## monoclinic MnPd2Te3 in P2_1/m, #11
r2SCAN+rVV10 results
net spin moment: 0.00 Bohr magnetons per atom

## orthorhombic CaCu4Si2 in Cmmm, #65
DFT-r2SCAN results
single-crystal elastic constant C11: 205 GPa
single-crystal elastic constant C12: 90.0 GPa
single-crystal elastic constant C13: 27.2 GPa
single-crystal elastic constant C22: 175 GPa
single-crystal elastic constant C23: 86.9 GPa
single-crystal elastic constant C33: 199 GPa

## orthorhombic CsKLiI3 in Cmcm, #63
r2SCAN+rVV10 results
number of 5p electrons per cesium atom in filled states: 6.0
VBM-referenced center of mass of the occupied Cs 5p partial DOS: -7.08 eV
number of 3p electrons per potassium atom in filled states: 6.0
VBM-referenced center of mass of the occupied K 3p partial DOS: -12.27 eV
number of 5p electrons per iodine atom in filled states: 5.7
VBM-referenced center of mass of the occupied I 5p partial DOS: -0.77 eV

## SrCuIn in C2/m
DFT-r2SCAN results
reflectance dip wavelength: 450 nm
reflectance at the dip: 45 %

## hexagonal CoNi6Cu2 in P-6m2, #187
DFT-r2SCAN results
bulk resistivity times mean free path along the axis where the product is largest: 14.2 ×10⁻¹⁶ Ω m²
spin polarization of the current: 43 %

## CoCrCl6 in C2
DFT-HSE06 results
computed direct band gap: 3.35 eV

## triclinic C16H17BrN2O4 in P-1, #2
r2SCAN+rVV10 results
electron effective mass for density of states calculations: 8.1 m0
300 K effective density of conduction-band states NC: 5.7e+20 per cm³
energy distance from the lowest conduction band to the next: 0.00 eV
hole mass: 7.6 m0
mdh*: 7.6 m0
valence band effective density of states Nv at room temperature: 5.3e+20 per cm³

## orthorhombic Sc6CoCu5 in Immm, #71
DFT-r2SCAN results
plasma frequency: 3.10 eV
rms band velocity at the Fermi level: 3.10 ×10⁵ m/s
product of resistivity and mean free path: 17.0 ×10⁻¹⁶ Ω m²
lowest plasma frequency ωp: 2.76 eV
maximum plasma frequency: 3.34 eV
resistivity scaling figure of merit ρλ for the best axis: 15.6 ×10⁻¹⁶ Ω m²

## tetragonal Y2RhIr3Ge4 in P-4m2, #115
DFT-r2SCAN results
lightness (L*): 77
color coordinate a*: 0.00
CIELAB b* (+ yellow, − blue): 8
C*ab: 8

## SrSi2O5 in Cmce
r2SCAN shifted to the HSE06 gap results
static refractive index n(0): 1.76
electronic dielectric constant: 3.08
n at 589 nm: 1.77
optical birefringence (λ → ∞): 0.017
birefringence Δn at 589 nm: 0.017
constringence: 80

## orthorhombic MgMn2O4 in Imma, #74
r2SCAN+U results
incompressibility: 162 GPa
measured: MgMn2O4 (tetragonal spinel, I41/amd): bulk modulus = 155.1 GPa (high-pressure synchrotron powder XRD)

## monoclinic Rb2Tl2HgBr6 in C2/m, #12
r2SCAN+rVV10 results
ΔHf: -1.17 eV/atom

## rhombohedral Mg4Au2Sn in R-3m, #166
DFT-r2SCAN results
orbital-resolved DOS at EF for Au 5d (eV⁻¹ per Au atom): 0.039
orbital-resolved DOS at EF for Sn 5s (eV⁻¹ per Sn atom): 0.062
orbital-resolved DOS at EF for Sn 5p (eV⁻¹ per Sn atom): 0.48

## tetragonal Ba2Au4Sn3Sb in P-4m2, #115
DFT-r2SCAN results
real part of the dielectric function at 633 nm: -3.5
imaginary permittivity ε″ at 633 nm: 14

## trigonal Ba3NiOs2O9 in P-3m1, #164
r2SCAN+U results
net spin moment: 0.00 Bohr magnetons per atom

## tetragonal MgPt in P4/mmm, #123
DFT-r2SCAN results
remark: metallic, and in good metals electrons carry most of the heat
Pugh's ratio B/G: 2.07
speed of sound (longitudinal): 4.39 km/s
transverse acoustic velocity: 2.38 km/s
average sound velocity: 2.66 km/s
T_Debye: 317 K
minimum lattice thermal conductivity κ_min: 0.82 W/(m K)